Calculated properties

r2SCAN meta-GGA gives NiAs-type NbS a volume of 15.6 Å³ per atom. In experiments on NbS (P63/mmc), the volume is 15.42 Å³/atom (diffraction). r2SCAN+D4 predicts that Ca3Mg3N4 in C2, monoclinic (remark: doubtful) has a hole mass (harmonic mean over directions) of 0.872 m_e. DFT (PBEsol) predicts that fluorite-type LaH2 in Fm-3m has a formation energy of -0.67 eV per atom. As measured, it has a formation enthalpy of -49.6 kcal/mol (from dissociation pressures). DFT (PBEsol) gives RbRhTe2 in R-3m, rhombohedral a bulk modulus of 45 GPa. DFT (PBEsol) gives Sn4GeTe5 in I4, tetragonal (+1.12% [100]/[001] shear strain) an energy relative to the unstrained cell of 0.134 meV/atom and a shear stress of 0.130 GPa. r2SCAN meta-GGA predicts that Rb4HCl3 in Cmmm (at 8 GPa) (remark: without LO-TO splitting) has a highest zone-center phonon of 746 cm⁻¹. optB88-vdW predicts that La3AsPSe in C2/c, monoclinic (remark: doubtful: it includes the strain energy of another functional's geometry) has a formation energy of -1.85 eV per atom. DFT (PBEsol) gives CsYS2 in R-3m, rhombohedral a static dielectric constant of 12.8. LDA (VWN) predicts that B2 MnRh (remark: not the ground state) has a calculated band gap of 0.00 eV. PET-OMAD-S (machine-learned potential) gives BaSrMo2O8 in Pm, monoclinic a volume of 16.2 Å³ per atom. r2SCAN+D3(BJ) gives PdNb2S4Se2 in C2/m (+0.5% uniaxial strain along [010]) (remark: without LO-TO splitting) a highest zone-center phonon of 380 cm⁻¹. r2SCAN+rVV10 gives MgHfNiPd in Cmm2 a volume of 16.2 Å³ per atom. HSE06 hybrid DFT predicts that MgZnGa in I4mm, tetragonal has a calculated band gap of 0.00 eV. HSE12 gives Sr2CaSnTe2Se2 in P2/m, monoclinic (+2.4% [001]/[010] shear strain) a calculated smallest direct gap of 2.511 eV. DFT (PBEsol) predicts that Sc2RhZn3 in R-3m, rhombohedral has a phonon-limited resistivity at 300 K of 48.3 μΩ cm. DFT-LDA gives La2PdCuGe2 in P-6m2, hexagonal a density of states within about 0.2 eV of the Fermi level of 0.596 states/eV per atom. HISS predicts that Ti5Al2 in C2/m (at 3 GPa) (remark: doubtful: the average over energy may be far from the value at the Fermi level itself, and can even change the other way) has a density of states within about 0.2 eV of the Fermi level of 0.515 states/eV per atom. PBEsol+SOC gives Rb2CuF5 in P4/mmm, tetragonal (remark: not the ground state) a magnetic moment of 0.12 μB per atom. DFT (PBEsol) predicts that Hf2CSn in R-3m, rhombohedral has a density of states within about 0.2 eV of the Fermi level of 0.482 states/eV per atom, a mean Fermi velocity of 5.249 10⁵ m/s, a Drude plasma energy (mean over directions) of 5.121 eV, a Drude plasma energy (in the basal plane) of 5.839 eV, a Drude plasma energy (along c) of 3.235 eV and a resistivity times mean free path, ρλ (mean over directions) of 12.18 10⁻¹⁶ Ω m². DFT (PBEsol) gives Ba2CuSi in R3m, rhombohedral a density of states within about 0.2 eV of the Fermi level of 0.764 states/eV per atom, a mean Fermi velocity of 3.148 10⁵ m/s, a shear modulus (Hill average) of 6.11 GPa, a Young's modulus (Hill average) of 16.00 GPa, an elastic constant C11 of 34.74 GPa and an elastic constant C12 of 1.88 GPa. MACE-MPA-0+D3(BJ) (machine-learned potential) predicts that C4N6 in Cmce, orthorhombic (under an applied pressure of 6 GPa) (remark: doubtful: it relaxed to a cell whose proportions differ from the given one's by over 8%) has a lowest optical phonon at the zone centre (negative if imaginary) of -51.89 cm⁻¹. DFT (PBEsol) predicts that Y3RuAl3Si2 in P-62m, hexagonal has a formation energy of -0.79 eV per atom. DFT (PBEsol) gives In2AlGaP3As in Cm, monoclinic ((010)-plane biaxial strain: -0.5%) (remark: without LO-TO splitting) a highest zone-center phonon of 400 cm⁻¹. DFT (PBEsol) predicts that Rb2MgCl4 in I4/mmm has a lowest optical phonon at the zone centre (negative if imaginary) of 51.54 cm⁻¹, a mean electronic relative permittivity of 2.658, a long-wavelength refractive index (mean over directions) of 1.630 and a birefringence (extraordinary less ordinary index) of -0.013. AM05 predicts that MgTl2SiTe4 in I-42m, tetragonal has a lowest optical phonon at the zone centre (negative if imaginary) of 21.82 cm⁻¹. HISS gives HfZr3Ge2N2 in P3m1, trigonal (in the unit cell of HfZr3Sn2N2) a density of states within about 0.2 eV of the Fermi level of 0.336 states/eV per atom. SevenNet-l3i5 (machine-learned potential) predicts that Sr2SiS4 in P21/m, monoclinic has a lowest optical phonon at the zone centre (negative if imaginary) of -39.80 cm⁻¹. DFT (PBEsol) predicts that In2Ga3N3Sb2 in R3m, rhombohedral has a formation energy of -0.07 eV per atom. WC gives BaMnGe in P4/nmm, tetragonal a density of states within about 0.2 eV of the Fermi level of 0.807 states/eV per atom, a spin polarisation near the Fermi level of -40.13 % and a largest spin moment on one atom of 2.301 μB. In experiments on BaMnGe (P4/nmm), the ordered moment is 3.7 μB (powder, for Mn, neutron diffraction). PET-OMat-S (machine-learned potential) predicts that TaCoAl5 in P4/mmm, tetragonal has a formation energy of -0.32 eV per atom. HSE06+D3(BJ) gives BiSb3Te4Br4 in Cm, monoclinic a calculated band gap of 1.19 eV. MACE-MPA-0 (machine-learned potential) gives K2AuBr4 in P4/mmm, tetragonal a shear modulus (Hill average) of 5.15 GPa, a Young's modulus (Hill average) of 13.21 GPa, an elastic constant C11 of 22.47 GPa, an elastic constant C12 of 2.85 GPa, an elastic constant C13 of 5.69 GPa and an elastic constant C33 of 17.96 GPa.